ScAlRh2 (Fm-3m), on the lattice of ScZrRh2
functional: DFT-r2SCAN
minimum optical phonon frequency ω_min at the Γ point (imaginary modes negative): 133.4 cm^-1

niobium gallium carbide MAX phase (P63/mmc)
functional: DFT-PBEsol
300 K lattice-scattering resistivity in the basal plane: 16.71 μΩ·cm
e-ph resistivity at room temperature (I ∥ c): 41.22 μΩ·cm
e-ph coupling constant: 0.383
mean free path of electrons at room temperature: 6.628 nm

PbGe (Cm)
functional: DFT-PBEsol
volume: 28 Å3/atom

Al3InN2As2 (P3m1), +0.5% equibiaxial strain in (11-20)
functional: PET-OMAD-S (machine-learned potential)
E_strain: 0.372 meV atom⁻¹
mean in-plane stress (negative in compression): 0.677 GPa

FeVSb (P63/mmc)
functional: optB86b-vdW
DOS within ~0.2 eV of E_F: 1.422 states/eV per atom

Ca2Rh3Ni (R-3m)
functional: DFT-PBEsol
volume: 17 Å3/atom

Ca2ZrO4 (Pbam)
functional: DFT-r2SCAN
harmonic average of the effective mass of holes over crystal directions: 1.747 m0

thortveitite (Sc2Si2O7) (C2/m), at 12 GPa
functional: DFT-r2SCAN
minimum optical phonon frequency ω_min at the Γ point (imaginary modes negative): 135.2 cm^-1
mean κ_lat (T = 300 K): 7.219 W/(m K)
κ_l,avg (300 K, no isotope scattering): 7.228 W/(m K)
expt.: Sc2Si2O7 (C2/m) at ambient pressure: thermal conductivity = 9.3 W/(m K) (polycrystal, 295 K, steady-state thermoreflectance)

SnPtRhMn (F-43m)
functional: DFT-PBEsol
minimum optical phonon frequency ω_min at the Γ point (imaginary modes negative): 82.78 cm^-1

MoIrGeSi (P4mm)
functional: DFT-r2SCAN
DOS within ~0.2 eV of E_F: 0.545 states/eV per atom
Fermi velocity averaged over the Fermi surface: 5.111 10⁵ m/s
intraband plasma frequency ω_p (isotropic average): 6.290 eV
in-plane Drude plasma frequency: 6.569 eV
ħω_p,c: 5.692 eV
direction-averaged ρλ: 8.254 10⁻¹⁶ Ω m²

AuCu4 (I4/m)
functional: AM05
volume: 13 Å3/atom

In3BP2Sb2 (Cm)
functional: DFT-HSE06
volume: 26 Å3/atom

PdSrTe (P-6m2)
functional: DFT-PBEsol
remark: without LO-TO splitting
highest phonon wavenumber at q = 0 (without LO–TO splitting): 169 cm^-1

Li2Be2PSb (P4mm)
functional: DFT-PBEsol
electron band mass: 0.31 m0

Na2TiO3 (C2/c)
functional: r2SCAN+D3(BJ)
formation energy: -2.7 eV/atom
expt.: Na2TiO3 (phase not stated): formation enthalpy = -1591.2 kJ/mol, or -2.7486 eV/atom (298 K)

SbSe2 (C2/m)
functional: rVV10
formation energy: -0.2 eV/atom